Calculated properties

Pb2ZrTiO6 (I4mm), -0.8% biaxial strain in the (001) plane by r²SCAN => V/N 13.5 Å^3/atom
tetragonal MoNbRu$_2$ (I4/mmm) by r²SCAN => V/N 15.3 Å^3/atom
hexagonal cesium selenide (P6$_3$/mmc), at 1 gigapascals by PET-OMAD-S (machine-learned potential) => V/N 37.0 Å^3/atom
trigonal HfMoP$_2$ (P$\bar{3}$m1), uniaxial strain ∥ [11$\bar{2}$0]: +1.2% by GGA-PBE => V/N 16.2 Å^3/atom
monoclinic Al$_2$N$_3$Y (Cm) by PET-OMat-S (machine-learned potential) => V/N 13.0 Å^3/atom
monoclinic Hf$_2$SSe$_2$Te (Cm) by PBE+D3(BJ) => V/N 25.1 Å^3/atom
tetragonal Be$_{12}$Pt (I4/mmm) by AM05 => V/N 8.3 Å^3/atom
AlGa3P4 (P-43m), -2.4% biaxial strain in the (001) plane by GGA-PBEsol => V/N 19.6 Å^3/atom
ZrO2 (Pca21), +1.2% uniaxial strain along [001] by rigid-ion Morse (force field) => V/N 11.5 Å^3/atom [experimental value: unstrained ZrO2 (Pca21): volume = 11.28 Å³/atom (diffraction)]
NiAs-type magnesium selenide by GGA-PBEsol => V/N 20.3 Å^3/atom
fluorite-type PtAl2 (Fm-3m) by LAK => V/N 17.3 Å^3/atom [experimental value: volume = 17.20 Å³/atom (diffraction)]
tetragonal Hf$_3$S$_8$Sn (I$\bar{4}$2m) by GGA-PBEsol => V/N 20.0 Å^3/atom
orthorhombic O$_5$TiW (Pmc2$_1$) by PET-OMAD-S (machine-learned potential) => V/N 16.3 Å^3/atom
monoclinic Al$_4$O$_8$Sn (C2/m), under biaxial strain of +0.75% in the (001) plane by rigid-ion Morse (force field) => V/N 10.3 Å^3/atom
trigonal Cr$_2$F$_{18}$Na$_6$Ti (P321) by PBE+U => V/N 14.4 Å^3/atom
CeRh2P2 (P4/nmm) by GGA-PBEsol => V/N 15.9 Å^3/atom
trigonal CoFe$_5$Se$_6$ (P$\bar{3}$m1), uniaxial strain ∥ [11$\bar{2}$0]: -0.75% by GGA-PBE => V/N 15.8 Å^3/atom
Ba2Hf7O16 (R-3) by GGA-PBEsol => V/N 12.8 Å^3/atom
trigonal Au$_2$BiO$_4$Sc (P$\bar{3}$m1), under biaxial strain of +1.5% in the (0001) plane by GGA-PBEsol => V/N 15.9 Å^3/atom
trigonal C$_2$SiTi (P3m1) by GGA-PBEsol => V/N 11.6 Å^3/atom
half-Heusler titanium nickel tin, under biaxial strain of +0.75% in the (001) plane by GGA-PBE => V/N 17.7 Å^3/atom [experimental value: unstrained TiNiSn (F-43m): volume = 17.47 Å³/atom (diffraction)]
orthorhombic Ba$_2$O$_9$SrTi$_3$ (Cmmm), under biaxial strain of +1% in the (001) plane by rigid-ion Morse (force field) => V/N 12.7 Å^3/atom
rhombohedral Al$_2$AsP (R$\bar{3}$m) by GFN1-xTB (tight binding) => V/N 16.8 Å^3/atom
omega-phase zirconium by PW91 => V/N 23.0 Å^3/atom [experimental value: Zr (Im-3m): volume = 23.72 Å³/atom (diffraction)]
hexagonal N$_3$Ta$_2$W (P$\bar{6}$2m) by revPBE => V/N 11.5 Å^3/atom
alpha-germanium telluride by GGA-PBEsol => V/N 27.4 Å^3/atom [experimental value: GeTe (Fm-3m): volume = 26.81 Å³/atom (diffraction)]
PbBi6Te10 (R-3m) by PET-MAD-S 1.6+D3(BJ) (machine-learned potential) => V/N 34.9 Å^3/atom [experimental value: volume = 33.75 Å³/atom (diffraction)]
orthorhombic CoPd (Cmmm), uniaxial strain ∥ [001]: -2% by GGA-PBEsol => V/N 12.6 Å^3/atom
hexagonal Co$_2$H$_2$Th (P6/mmm) by MS2 => V/N 10.8 Å^3/atom
HfSiO4 (F-43m) by MACE-MPA-0+D3(BJ) (machine-learned potential) => V/N 23.3 Å^3/atom [experimental value: HfSiO4 (I41/amd): volume = 10.73 Å³/atom (diffraction)]
tetragonal BrClLi$_6$O$_2$ (P4/mmm), under biaxial strain of -1% in the (001) plane by r²SCAN => V/N 11.7 Å^3/atom
monoclinic In$_5$Sn (C2/m), under biaxial strain of -1.5% in the (010) plane by PET-OMat-S (machine-learned potential) (remark: doubtful: it relaxed to a cell whose proportions differ from the given one's by over 8%) => V/N 27.4 Å^3/atom